First-principles data

SevenNet-0 (machine-learned potential) run on Nb2Pb (I4/mmm) finished: V/N = 20.3 Å³ per atom
r²SCAN run on TaCo2 (Cmmm) finished: formation energy from the elements = -0.08 eV atom⁻¹
rVV10 run on rock-salt GeS (remark: doubtful: the gap is so narrow that the bands may be crossed or inverted) finished: calculated E_gap = 0.12 eV; vs experiment: GeS (orthorhombic layered, Pnma): band gap 1.69 eV (80 K, optical absorption)
GGA-PBEsol run on ordered Cd0.5Hg0.5Se0.5Te0.5 (R3m), under biaxial strain of +2% in the (0001) plane finished: calculated E_gap = 0.00 eV
LDA+U run on Pd2GeO6 (C2/m) finished: calculated E_gap = 1.15 eV
SevenNet-l3i5 (machine-learned potential) run on Ca3SeSi3 (Cmmm) finished: maximum zone-centre phonon frequency ω_max of the modelled cell = 587.0 1/cm
LDA run on MoRh2Al3 (P4/mmm) finished: average DOS within approximately ±0.2 eV of the Fermi level = 0.693 states/eV per atom
LDA run on LiScAuAl (F-43m) finished: lowest q = 0 optical phonon frequency ν_opt (minus sign if imaginary) = 182.8 1/cm, extraordinary minus ordinary refractive index = 0.000